compound  space group  measured  theory  remark  result
Tl2HfSe3  P21/m  -  r²SCAN+rVV10  without LO-TO splitting  maximum zone-center phonon frequency (no LO-TO splitting) 200 cm⁻¹
Ba4Hg  Immm  -  r²SCAN+rVV10  -  D_calc 4.79 g cm⁻³; cohesive energy (E_coh) 2.16 eV per atom; N(E_F) 1.043 per eV per atom
orthorhombic GeS  Pnma  static permittivity 25.1 (along c)  r²SCAN+rVV10  -  static ε_r 18.0
alpha-arsenic(III) telluride  C2/m  density 6.25 g/cm³ (monoclinic), cohesive energy 2.64 eV per atom (heats of formation)  r²SCAN+rVV10  -  D_calc 6.04 g cm⁻³; decomposition energy ΔE_d (compound minus competing phases) -7 meV atom⁻¹; cohesive energy (E_coh) 2.73 eV per atom
Pd4In2S  P4/mmm  -  r2SCAN  -  smallest principal plasma frequency 3.43 eV; largest principal plasma frequency 4.15 eV; rms Fermi velocity 6.28 10⁵ m/s; resistivity × mean free path (ρλ) 21.2 10⁻¹⁶ Ω m²; resistivity–mean free path product along the most favorable axis 19.6 10⁻¹⁶ Ω m²; resistivity–mean free path product along the least favorable axis 25.4 10⁻¹⁶ Ω m²
CuGePSe  R3m  -  r2SCAN  -  ħω_p (r²SCAN) 1.50 eV; line resistivity at 8 nm linewidth and 300 K (square cross-section, r2SCAN) 134.2 micro-ohm cm; electrical resistivity due to phonon scattering at 77 K, calculated with Ziman's formula and the r2SCAN functional 9.20 micro-ohm cm; temperature coefficient of the phonon-limited resistivity at 300 K 0.39 % per K; Drude mean free time of electrons at 300 K from the r2SCAN functional 32.5 fs; resistivity ratio of the least conductive to the most conductive direction at the r2SCAN level 2.34
Tl3(BH4)Br2  C222  -  r²SCAN+rVV10  -  atomic volume 19.2 A^3/atom
Na2SrCdSb2  Pmn21  -  r2SCAN  -  E_form -0.74 eV per atom
LiPtH2  I41/amd  -  r2SCAN  -  atomic volume 8.4 A^3/atom
Th2PdSi3  P6/mmm  -  phonons alone in r²SCAN, at 300 K  -  mean free path of conduction electrons at 300 K with the r2SCAN meta-GGA 7.2 nm
chalcopyrite CdSnP2  I-42d  -  G0W0@r²SCAN (with r²SCAN's spin-orbit coupling added)  -  theoretical lowest direct energy gap at the G0W0 level including spin–orbit interaction 1.17 eV; theoretical energy of the minimum direct gap above E_g in G₀W₀ with SO coupling 0.00 eV
GaTeCl  Pnnm  -  r²SCAN+D4  without LO-TO splitting  maximum zone-center phonon frequency (no LO-TO splitting) 372 cm⁻¹